Computed values

With PET-OMAD-S (machine-learned potential), we obtain for the (100) surface of Sc4InN5 (I4/m) (10.8 Å film) an E<sub>surf</sub> of 1.7 J/m2.
When Hf1 O2 (phase not stated) is measured, the electron affinity is 2.7 eV. With HSE06@PBE, we obtain for Hf1 O2(100) surface (#137) (9.0 Å film) an EA of 1.5 eV.
With PBEsol, we obtain for FeB-type HfSi(100) surface (10.3 Å film) an E<sub>surf</sub> of 2.7 J/m2.
Calculations on neutral antisite P on the Ga sublattice in Al1 Ga1 P2 (#115) (32-atom cell, from the pure elements) with PBEsol yield a defect formation enthalpy ΔH<sub>f</sub> of 2.5 eV.
As measured, KF (Fm-3m) has an ionisation energy of 10.44 eV (photoelectric threshold). With r2SCAN, we obtain for rocksalt KF(001) surface (8.1 Å film) an IP of 6.4 eV.
Calculations on Ag4 Gd3 Li1 (#229) with LAK yield a spin polarisation in the vicinity of the Fermi level of 24.79 % and a largest local magnetic moment (spin contribution) of 7.051 μB.
With PET-OMat-S (machine-learned potential), we obtain for Co6 Ir1 (#148) a bulk modulus B<sub>0</sub> of 161 GPa.
Measurements on BiI3 (R-3) find a smallest direct gap of 1.96 eV (single crystal, spectroscopic ellipsometry). With r²SCAN+D3(BJ), we obtain for rhombohedral BiI3 (R-3) a theoretical E<sub>g</sub>^dir of 2.771 eV.
With PBEsol, we obtain for Cd1 O1(001) surface (#136) (5.4 Å film) an EA of 5.1 eV.
With HSE06+D3(BJ)-ATM, we obtain for a neutral Cd interstitial in Cd3 Hg1 Se8 Zn4 (#160) (32-atom cell) a theoretical largest E<sub>g</sub> near the Fermi energy of 0.715 eV and a theoretical HOMO-LUMO gap of 0.715 eV.
With PBE, we obtain for a neutral vacancy on the C sublattice (next to 4 Hf and 2 Zr) in C3 Hf3 N1 Zr1 (#47) (32-atom cell) a mean outward displacement of first-shell atoms from the defect site of 0.084 Å and a max. displacement of host atoms of 0.092 Å.
In the lab, Bi (phase not stated) shows a mean surface energy of 0.55 J/m² (523 K, approximate value). Calculations on Bi-I(10-11) surface (15.1 Å film) with PBE+D4 yield an E<sub>surf</sub> of 0.5 J/m2.
Calculations on C3 Ge1 Si4 (#215) with PBEsol (remark: doubtful) yield a density of electronic states g(E) within roughly 0.4 eV on either side of the Fermi level of 0.120 states/eV per atom.
In experiments on bulk Ga0.5In0.5Sb (alloy, F-43m), the band gap is 0.43 eV. With PBEsol, we obtain for Ga1 In1 Sb2(11-20) surface (#156) (8.9 Å film) a theoretical bandgap of 0.9 eV.
Calculations on Ge1 O6 Si2 (#21) with rigid-ion Morse (force field) yield an average volume per atom of 15 A^3/atom.
Measurements on ZrO2 (monoclinic, P21/c) find a formation enthalpy of -261.5 kcal/mol (298 K). Calculations on t-ZrO<sub>2</sub> with LDA (remark: doubtful: it includes the strain energy of another functional's geometry) yield an E<sub>form</sub> of -3.9 eV atom⁻¹.
With PBEsol, we obtain for Mg2 S6 Se1 Te1 Zn6 (#8) an effective mass of electrons of 0.16 m₀.
Calculations on Pt1 S1(101) surface (#131) (18.3 Å film) with RPBE yield an EA of 5.0 eV.
Calculations on a Sb-for-Se substitution in 1T-TiSe<sub>2</sub> (#164) (1 in 18) with r²SCAN+D3(BJ) yield a lattice parameter a of 3.541 Å, a c lattice constant of 6.003 Å, a mean distance between the dopant and its 3 nearest neighbours of 2.801 Å and a relative variation of the volume per atom of -0.368 %.
Calculations on Ba1 Fe2 S4(100) surface (#87) (7.3 Å film) with r2SCAN (remark: doubtful) yield an E<sub>vac</sub> − E<sub>F</sub> of 4.6 eV.
Calculations on a sheet of Bi2OS2 (P4/nmm) (1 layer) with LDA yield an effective mass of electrons of 0.12 m₀.
Measurements on Ga1 Se1 (P63/mmc) find a volume of 24.13 Å³/atom (diffraction). Calculations on Ga1 Se1 (#12) with rev-vdW-DF2 yield an average volume per atom of 25 A^3/atom.
With PBEsol, we obtain for a Br-for-Te substitution (site 1 of 6) in a sheet of Bi1 Sb3 Te6 (1 in 12) (remark: doubtful) a cell spin magnetic moment of 0.333 μB and a largest local magnetic moment (spin contribution) of 0.022 μB.
As measured, FeNi3 (Pm-3m) has an ordered moment of 2.97 μB (Cu3Au type, for Fe, ordered, neutron diffraction). Calculations on L12 FeNi<sub>3</sub> with PBE yield a density of electronic states g(E) within roughly 0.4 eV on either side of the Fermi level of 0.838 states/eV per atom, a spin polarisation in the vicinity of the Fermi level of -59.14 % and a largest local magnetic moment (spin contribution) of 2.874 μB.
With r²SCAN+D3(BJ), we obtain for In2 S1 Se1 (#8) a mean layer spacing of 4.351 Å.
With PBEsol, we obtain for a P-for-O substitution in rutile SnO<sub>2</sub> (1 in 16) a cell spin magnetic moment of 0.926 μB and a largest local magnetic moment (spin contribution) of 0.381 μB.
Calculations on the (10-10) surface of MgSn2Br6 (P-31m) (6.2 Å film) with PBEsol yield an IP of 6.1 eV.
With PBE+D3(BJ), we obtain for neutral antisite Se on the S sublattice (next to 3 Nb) in Nb1 S2 Se2 W1 (#156) (24-atom cell) a density of electronic states g(E) within roughly 0.4 eV on either side of the Fermi level of 0.378 states/eV per atom.
Calculations on a neutral Ga interstitial in Ga3 Pt2 (#164) (30-atom cell) with r2SCAN yield a density of electronic states g(E) within roughly 0.4 eV on either side of the Fermi level of 0.227 states/eV per atom.
With LAK, we obtain for Nb1 Ti3 Zr2 (#187) (remark: doubtful: it includes the strain energy of another functional's geometry) an E<sub>form</sub> of 0.1 eV atom⁻¹.
With PBEsol, we obtain for the (100) surface of Fe2Co4Ni (C2/m) (14.9 Å film) an E<sub>vac</sub> − E<sub>F</sub> of 4.6 eV.
In experiments on undoped La1 Nb1 O4 (monoclinic fergusonite, C2/c), the band gap is 4.35 eV (powder, UV-vis diffuse reflectance). Calculations on a Ca-for-La substitution in La1 Nb1 O4 (#88) (1 in 4) with PBE (remark: doubtful: it relaxed to a cell whose proportions differ from the given one's by over 8%) yield a theoretical largest E<sub>g</sub> near the Fermi energy of 4.143 eV and a theoretical HOMO-LUMO gap of 0.000 eV.